Simulation summary

Formula	Space group	Case	measured	Functional	Result
rhombohedral ordered AlP0.5Sb0.5	R3m, No. 160	-	-	PBE	calculated band gap 0.33 eV
monoclinic ordered MoGe1.25Si0.75	Pm, No. 6	As substitutional on Ge (site 1 of 5), 20% As-doped	-	PW91	density of states within about 0.4 eV of the Fermi level 0.217 states/eV per atom
wurtzite magnesium telluride	-	-	volume 33.00 Å³/atom (diffraction)	PET-MAD-S 1.6 (machine-learned potential)	volume 33.8 Å³/atom
cubic potassium tantalate	Pm-3m, No. 221	neutral O vacancy, 35-atom supercell, referenced to the pure elements	-	SevenNet-0+D3(BJ) (machine-learned potential)	formation energy 5.69 eV